Simulation summary

At the r²SCAN0 level, MnGeO3 (space group Pbca) shows a lattice parameter along the a axis of 5.448 angstrom, a cell parameter along the b axis of 19.205 angstrom and a lattice constant c of 9.228 angstrom. Experimentally, it has a = 5.477, b = 19.267, c = 9.248 Å (diffraction, on the paper's own axes).
At the HSEsol level, B2 ScRu (space group Pm-3m) shows a lattice parameter along the a axis of 3.159 angstrom. As measured, it has a = 3.203 Å (experimental lattice constant quoted from earlier work).
At the PBE+D3 level, cerium dialuminide (space group Fd-3m) shows a lattice parameter along the a axis of 7.847 angstrom. Experiment gives it a = 8.09 Å (powder).
According to rVV10, α-GeTe (space group R3m) has a lattice parameter along the a axis of 4.277 angstrom and a lattice constant c of 11.152 angstrom. As measured, it has a = 4.156, c = 10.663 Å (rhombohedral).